Simulation summary

Compound  Space group  Functional  Volume [A^3/atom]  experiment
intermetallic ScPtGa  Pnma  DFT (r2SCAN)  17.3  -
intermetallic La₂Pt₂Al  P4/mbm  DFT (r2SCAN)  23.8  -
NaLiMnTe2  P3m1  DFT (r2SCAN)  27.2  -
CeSnSe₄ (cerium tin selenide)  Imm2  r²SCAN+rVV10  28.1  -
Na4RhH5  I4  DFT (r2SCAN)  12.7  -
Na2SnO3  C2/c  r²SCAN+rVV10  11.9  -
LiOsO3  Pnma  DFT (r2SCAN)  9.7  -
TeBr₄ (tellurium tetrabromide)  I4̄3m  r²SCAN+D4  35.2  -
CsZnAlF₆ (cesium zinc aluminum fluoride)  Imma  DFT (r2SCAN)  14.4  -
HoTiSi (holmium titanium silicide)  P4/nmm  DFT (PBE)  20.4  -
intermetallic TiMo  Fd3̄m  DFT (r2SCAN)  16.0  -
Tl₃SbS₃  R3m  r²SCAN+rVV10  28.1  -
AgCr₂Te₄ (silver chromium telluride)  Fd3̄m  DFT (PBE)  27.2  volume = 26.25 Å³/atom (diffraction)
Ba₃ZnS₄ (barium zinc sulfide)  P2₁/m  DFT (r2SCAN)  28.5  -
NiPtSe₂ (nickel platinum selenide)  P4₂/m  DFT (r2SCAN)  18.4  -
FeVOF5  P21  DFT (PBE)  14.2  -